Calculated properties

Q: What does DD-r2SCANH with spin-orbit coupling give for Ba2HgS5 (Pnma) (based on the r²SCAN-rVV10 crystal structure)?
A: The calculated E_g is 3.21 eV.

When Ba3Zr2S7 (P42/mnm) is measured, the band gap is 1.28 eV (single crystal, 295 K, photoluminescence peak).
Task: estimate the DD-RSH-CAM with spin-orbit coupling result for Ruddlesden-Popper Ba3Zr2S7 (P42/mnm) (based on the r²SCAN-rVV10 crystal structure).
Answer: calculated E_g 1.88 eV

Q: What does B3LYP give for K2B4O7 (P-1)?
A: The calculated E_g is 6.69 eV.

When Ba5In4Te4S7 (Imm2) is measured, the band gap is 2.13 eV (optical absorption edge).
Q: What does HISS give for Ba5In4Te4S7 (Imm2) (based on the r²SCAN-rVV10 crystal structure)?
A: The calculated E_g is 2.39 eV.